Calculated properties

LDA gives Ba2SrTi3O9 (space group Cmmm, orthorhombic) (remark: doubtful: it includes the strain energy of another functional's geometry) a ΔEf of -3.7 eV atom⁻¹.
PET-OMat-S (machine-learned potential) predicts that Ta4Nb3C7 (space group R-3m, rhombohedral) has a bulk modulus B0 of 302 GPa.
PBEsol predicts that ordered CoGa0.5Al0.5 (space group P4/mmm, tetragonal) ([110] axis strained by +3%, remaining dimensions unchanged) has an average nearest-neighbor distance ⟨dNN⟩ of 2.450 angstrom, a minimum distance from Ga to its nearest neighbors of 2.448 angstrom and a maximum first-shell bond length around gallium of 2.498 angstrom.
GFN1-xTB (tight binding) predicts that NbWMo2Se8 (space group P3m1, trigonal) has an atomic volume of 19 Å3/atom.
PBE+D3(BJ) gives ordered Hf0.5Zr0.5Se2 (space group P-3m1, trigonal) ((0001) plane strained biaxially by +2.25%) a unit cell dimension a of 3.812 angstrom, a c of 12.00 angstrom, a ρ_calc of 6.439 g cm⁻³, an average nearest-neighbor distance ⟨dNN⟩ of 2.693 angstrom, a minimum distance from Zr to its nearest neighbors of 2.700 angstrom and a maximum first-shell bond length around zirconium of 2.700 angstrom.
LDA predicts that HfZrNi2Sn2 (space group R3m, rhombohedral) (uniaxial strain ε = +2% along [0001]) has a mh* (harmonic average over directions) of 0.576 m_e, an energy relative to the unstrained structure of 4.251 meV atom⁻¹ and a σ_uniaxial (tensile > 0) of 3.877 GPa.
TPSS predicts that Si2CGe (space group Pmn21, orthorhombic) ((001) plane strained biaxially by +1.5%) has an atomic volume of 15 Å3/atom.
WC gives MnTi2SnO6 (space group R3) (remark: doubtful: it includes the strain energy of another functional's geometry) a ΔEf of -2.3 eV atom⁻¹.
GFN1-xTB (tight binding) gives a sheet of MoSe2 (-1% biaxial strain in its plane) (remark: without LO-TO splitting) a highest optical phonon frequency at Γ of 306 cm^-1.
PBE gives TaTiO4 (space group Cmmm, orthorhombic) an atomic volume of 11 Å3/atom.
PBE gives 3C-carborundum (space group F-43m, cubic) (uniaxial strain ε = +0.75% along [110]) a ρ_calc of 3.139 g cm⁻³, an average nearest-neighbor distance ⟨dNN⟩ of 1.900 angstrom, a minimum distance from C to its nearest neighbors of 1.900 angstrom, a maximum first-shell bond length around carbon of 1.906 angstrom and a strain averaged over the two transverse directions of -0.113 %. Experimentally, unstrained SiC (3C, F-43m) has a density of 3.2 g/cm³ (300 K).
LDA gives Zn2SSe (space group P3m1) (remark: without LO-TO splitting) a highest optical phonon frequency at Γ of 317 cm^-1.
PBE+D3(BJ) gives CaSn2ZnO4 (space group P4mm, tetragonal) (at 2 GPa) a calculated band-gap energy of 1.5 eV.
PET-OMat-S+D3(BJ) (machine-learned potential) predicts that GaBP2 (space group R3m, rhombohedral) ((0001) plane strained biaxially by -3%) (remark: without LO-TO splitting) has a highest optical phonon frequency at Γ of 727 cm^-1.
r²SCAN+rVV10 predicts that Ta3WC4 (space group C2/m, monoclinic) (C2/m chemical order, 46% hetero-pairs) (remark: doubtful: it includes the strain energy of another functional's geometry) has a ΔEf of -0.5 eV atom⁻¹.
PBE gives ordered Sn0.5Ge0.5 (space group F-43m, cubic) an atomic volume of 31 Å3/atom.
PBEsol predicts that KMgBi (space group P4/nmm, tetragonal) has an electron band mass of 0.06 m_e.
HSE06 gives GeZr2O6 (space group C2, monoclinic) a calculated smallest direct gap of 6.201 eV.
PBE gives Al3As2Sb (space group I-4m2, tetragonal) (uniaxial strain ε = -0.75% along [001]) a mh* (harmonic average over directions) of 0.200 m_e, an energy relative to the unstrained structure of 0.303 meV atom⁻¹ and a σ_uniaxial (tensile > 0) of -0.470 GPa.
LDA gives CoAgAl2 (space group P4/mmm, tetragonal) ((001) plane strained biaxially by -3.6%) a magnetic moment per atom of 0.0 μB per atom.
PET-OMat-S (machine-learned potential) gives HfNbC2 (space group P4/mmm, tetragonal) ((001) plane strained biaxially by +1.5%) an atomic volume of 12 Å3/atom.
r²SCAN gives Zr4HfC2N3 (space group I4/mmm, tetragonal) an electronic DOS in a window of about ±0.2 eV centered on the Fermi energy of 0.248 states/eV per atom.
TPSS predicts that La2LuAlO6 (space group C2/m, monoclinic) (uniaxial strain ε = +0.8% along [001]) has a mh* (harmonic average over directions) of 1.310 m_e.
LDA predicts that LaScAl2O6 (space group Imm2, orthorhombic) has a mh* (harmonic average over directions) of 1.078 m_e.
PBEsol gives Pt2AgZn (space group Pmmm) (+1% biaxial strain in the (100) plane) a unit cell dimension a of 2.798 angstrom, a lattice parameter b of 3.705 angstrom, a c of 5.815 angstrom, a ρ_calc of 15.52 g cm⁻³, an average nearest-neighbor distance ⟨dNN⟩ of 2.717 angstrom and a minimum distance from Pt to its nearest neighbors of 2.693 angstrom.
rev-vdW-DF2 predicts that Li2AgPb (space group F-43m, cubic) has a lowest optical phonon frequency at Γ (imaginary shown as negative) of 105.6 cm^-1.
PBEsol predicts that MnZnSe2 (space group P3m1) has a magnetic moment per atom of 1.2 μB per atom.
PBE+U gives Na2VMn2O7 (space group P-1, triclinic) a ΔEf of -2.1 eV atom⁻¹.
WC gives PtNiSi2 (space group Pmc21) (-1% uniaxial strain along [010]) (remark: doubtful: it includes the strain energy of another functional's geometry) an energy relative to the unstrained structure of -0.653 meV atom⁻¹.
LDA predicts that MgCdGe2O6 (space group R3) has a mh* (harmonic average over directions) of 2.071 m_e.
PBE gives magnesite (MgCO3) (space group R-3c) (+1.5% biaxial strain in the (11-20) plane) an atomic volume of 10 Å3/atom. Measurements on unstrained MgCO3 (R-3c) find a volume of 9.31 Å³/atom (diffraction).
GFN1-xTB (tight binding) predicts that As2InB3N6 (space group P3m1, trigonal) (at 8 GPa) has a calculated band-gap energy of 0.0 eV.